Simulation summary

Calculations on the C11b niobium disilicide(100) surface (I4/mmm) (t_film = 4.9 Å) with PBE yield a calculated band gap of 0.0 eV. Experimentally, bulk NbSi2 (phase not stated) has a band gap of 0 eV (metallic, no gap).
With HSE06@PBE, we obtain for the ordered Cd0.5Zn0.5S(11-20) surface (P3m1) (t_film = 7.9 Å) a calculated smallest direct gap of 3.139 eV.
With HSE06@PBE, we obtain for neutral v_Se (site 3 of 3) in ordered WS0.5Se1.5 (P3m1) (periodic cell with 24 atoms) a calculated widest gap near the Fermi level of 1.110 eV and a calculated gap between filled and empty levels of 1.110 eV.
Calculations on the α-cristobalite silica(100) surface (P41212) (t_film = 10.1 Å) with PBEsol yield a surface energy of 1.9 J/m2. As measured, SiO2 (amorphous, fused silica) has a mean surface energy of 0.3 J/m² (approximate, solid-vapour).
With LDA, we obtain for a sheet of GeSb2Se4 (R3m) (1 layer) (remark: doubtful) an electron affinity of 4.8 eV.
With SevenNet-0 (machine-learned potential), we obtain for neutral v_O in h-magnesium oxide (oxygen-rich, 32 atoms/cell) a formation energy of 6.3 eV.
With MACE-MPA-0 (machine-learned potential), we obtain for MgCdZnO3 (Imm2) a volume of 14 Å³/atom.
With PBEsol, we obtain for Ta_Zr (site 3 of 4) in ordered Hf0.5Zr0.5N (P3m1) (dopant: Ta, 25%) a density of states within about 0.4 eV of the Fermi level of 0.250 states/eV per atom.
With PBEsol, we obtain for AgSe3 (Im-3m) a highest zone-centre vibration of the computed cell of 161.0 cm⁻¹.
Calculations on Ge2CSi7 (Cm) with PET-OMAD-S (machine-learned potential) yield a shear modulus (Hill average) of 57.65 GPa, a Young's modulus (Hill average) of 144.0 GPa, a highest zone-centre vibration of the computed cell of 718.1 cm⁻¹, an energy of mixing from Ge3Si7 and C3Si7 in the Imm2 structure of 76.74 meV/atom, a Poisson's ratio (Hill average) of 0.249 and a Vickers hardness (empirical estimate) of 8.704 GPa.
With PET-MAD-S 1.6 (machine-learned potential), we obtain for Cd2SrSb2 (P-3m1) a volume of 31 Å³/atom. In experiments on Cd2SrSb2 (P-3m1), the volume is 30.04 Å³/atom (diffraction).
With PBE, we obtain for the Ga3PAsSb(11-20) surface (P3m1) (t_film = 6.1 Å) (remark: doubtful: it includes the strain energy of another functional's geometry) a surface energy of 0.5 J/m2.